Simulation summary

K2TaNbO6 (space group Imm2)
functional: PBEsol
V/N: 12.7 Å3/atom

W3Mn (space group Cmmm)
functional: SevenNet-l3i5 (machine-learned potential)
remark: doubtful: it relaxed to a cell whose proportions differ from the given one's by over 8%
V/N: 14.9 Å3/atom

Sr2AgCuSe4 (space group C2/m)
functional: r2SCAN
V/N: 27.2 Å3/atom

MgTeSe4 (space group P2/c)
functional: PET-OMat-S (machine-learned potential)
V/N: 27.8 Å3/atom

SrPbBr2Cl2 (space group P-4m2)
functional: AM05
V/N: 30.8 Å3/atom

Ag2HgGeS3Te (space group Cm)
functional: r²SCAN+D3(BJ)
V/N: 24.4 Å3/atom

P (space group P2/m), +0.5% uniaxial strain along [010]
functional: HSE06+D3(BJ)
V/N: 18.1 Å3/atom
expt.: unstrained P (Cmce): volume 19.03 Å³/atom (293 K, diffraction)

MoC (space group Cmcm), at 8 GPa
functional: r²SCAN-L
V/N: 10.8 Å3/atom